compound  symmetry  system  method  remark  result  measured
Tl2ReBr6  C2/m  -  SCAN  not the ground state  largest local magnetic moment (spin contribution) 2.379 Bohr magnetons  -
Co2AgCu  I4/mmm  -  HISS  doubtful: the cells may be in different spin or electronic states, so their differences needn't come from the stated change  largest local magnetic moment (spin contribution) 2.291 Bohr magnetons  -
(1 1 0) H<sub>6</sub>K<sub>2</sub>Mn surface  Fm-3m, No. 225  film 8.6 angstroms in thickness  PBEsol  -  largest local magnetic moment (spin contribution) 2.483 Bohr magnetons  -
angelellite (As<sub>2</sub>Fe<sub>4</sub>O<sub>11</sub>)  -  -  TM  not the ground state  largest local magnetic moment (spin contribution) 4.046 Bohr magnetons  ordered moment = 3.34 μB (for Fe, neutron powder diffraction)
Co<sub>2</sub>FeMnNi<sub>6</sub>  P2<sub>1</sub>/m, No. 11  -  HSE06  -  largest local magnetic moment (spin contribution) 3.922 Bohr magnetons  -
GdMnO3  Pnma  (100) surface, 11.1 Å film  HSE12  not the ground state  largest local magnetic moment (spin contribution) 6.953 Bohr magnetons  -
GaInMn<sub>2</sub>O<sub>6</sub>  R3, No. 146  -  PBEsol  -  largest local magnetic moment (spin contribution) 3.823 Bohr magnetons  -
orthorhombic LuFeO3  Pnma  (100) surface, 8.3 Å film  r2SCAN  -  largest local magnetic moment (spin contribution) 4.048 Bohr magnetons  -
(10-10) Co<sub>3</sub>Fe<sub>2</sub>Ge surface  P-3m1, No. 164  film 3.4 angstroms in thickness  r2SCAN  -  largest local magnetic moment (spin contribution) 3.151 Bohr magnetons  -
Cs3CoCl5  I4/mcm  -  WC  -  largest local magnetic moment (spin contribution) 2.450 Bohr magnetons  ordered moment = 3.2 μB (tetragonal, for Co, neutron diffraction)
(11-20) Br<sub>6</sub>CsMnY surface  P312, No. 149  film 3.5 angstroms in thickness  r2SCAN  -  largest local magnetic moment (spin contribution) 4.445 Bohr magnetons  -
spinel MnO<sub>2</sub>  -  -  PBEsol+U  not the ground state  largest local magnetic moment (spin contribution) 3.146 Bohr magnetons  MnO2 (rutile, P42/mnm): ordered moment = 2.34 μB (for Mn, neutron scattering)
Br<sub>6</sub>CdMn<sub>2</sub>  P-31m, No. 162  2D sheet, thickness of 2 layers  rVV10  -  largest local magnetic moment (spin contribution) 4.523 Bohr magnetons  -
Ba4P2S  I41/amd  neutral Ba vacancy, 28-atom cell  PBEsol+SOC  doubtful: differences from other cells or methods may come from unequal k-meshes, smearings or other settings  largest local magnetic moment (spin contribution) 0.224 Bohr magnetons  -
EuHBr  P4/nmm  -  LDA+U  -  largest local magnetic moment (spin contribution) 6.748 Bohr magnetons  -
(0 1 0) CuF<sub>4</sub>Pb surface  C2/m, No. 12  film 11.5 angstroms in thickness  PBEsol  -  largest local magnetic moment (spin contribution) 0.692 Bohr magnetons  -
MgVO3  Cmcm  -  HSE06  -  largest local magnetic moment (spin contribution) 0.784 Bohr magnetons  -
BaCe<sub>2</sub>S<sub>5</sub>Zn  I4/mcm, No. 140  -  r2SCAN  -  largest local magnetic moment (spin contribution) 0.963 Bohr magnetons  -
Ga2MnWO8  Cmmm  (010) surface, 10.0 Å film  PBEsol+U  -  largest local magnetic moment (spin contribution) 2.941 Bohr magnetons  -
calcite-type FeBO3  R-3c  -  PBEsol+SOC  -  largest local magnetic moment (spin contribution) 3.831 Bohr magnetons; largest magnitude of the atomic orbital moment μ<sub>L</sub> 0.027 Bohr magnetons  ordered moment = 4.7 μB (for Fe, 77 K)
2H-SiC  P63mc  Au substituting for Si, 2.78% Au  r2SCAN  -  largest local magnetic moment (spin contribution) 0.429 Bohr magnetons  -
(0 1 0) Mn<sub>3</sub>NaO<sub>6</sub> surface  C2/m, No. 12  film 8.4 angstroms in thickness  SOGGA  -  largest local magnetic moment (spin contribution) 3.522 Bohr magnetons  -
orthorhombic CaVO3  Pnma  Cl substituting for O (5-fold site), 8.33% Cl  r2SCAN  doubtful  largest local magnetic moment (spin contribution) 1.165 Bohr magnetons  -
CrMnO4  Cmcm  -  PBEsol  not the ground state; doubtful: the moment doesn't fit the electron count, so bands are partly filled on this k-mesh  largest local magnetic moment (spin contribution) 3.580 Bohr magnetons  -
double perovskite Ba<sub>2</sub>CoO<sub>6</sub>Re  -  -  BLYP  not the ground state  largest local magnetic moment (spin contribution) 2.227 Bohr magnetons  -
(0 1 0) F<sub>5</sub>Rb<sub>2</sub>Ti surface  Immm, No. 71  film 9.5 angstroms in thickness  HSEsol  -  largest local magnetic moment (spin contribution) 0.799 Bohr magnetons  -
CrO<sub>3</sub>Yb  Pnma, No. 62  -  mTASK  4f levels left out; 4f moments left out  largest local magnetic moment (spin contribution) 3.045 Bohr magnetons  ordered moment = 2.8 μB (for Cr, 4.2 K)
F<sub>4</sub>NiSr  Cmc2<sub>1</sub>, No. 36  -  PBEsol  not the ground state  largest local magnetic moment (spin contribution) 1.679 Bohr magnetons  -
(1 0 0) Ge<sub>2</sub>Rh<sub>2</sub>U surface  P4/nmm, No. 129  film 6.2 angstroms in thickness  HSE03  not the ground state; doubtful: the cell's symmetry or starting geometry may have kept it from a lower structure  largest local magnetic moment (spin contribution) 2.601 Bohr magnetons  -
B<sub>6</sub>Fe<sub>3</sub>Ni<sub>20</sub>  Fm-3m, No. 225  -  HSE06  -  largest local magnetic moment (spin contribution) 3.705 Bohr magnetons  -
(0 0 1) CoGeO<sub>3</sub> surface  C2/c, No. 15  film 4.9 angstroms in thickness  r2SCAN+rVV10  -  largest local magnetic moment (spin contribution) 2.556 Bohr magnetons  -
(1 0 0) Br<sub>5</sub>ClCs<sub>2</sub>Ir surface  I4mm, No. 107  film 14.7 angstroms in thickness  r2SCAN  -  largest local magnetic moment (spin contribution) 0.643 Bohr magnetons  -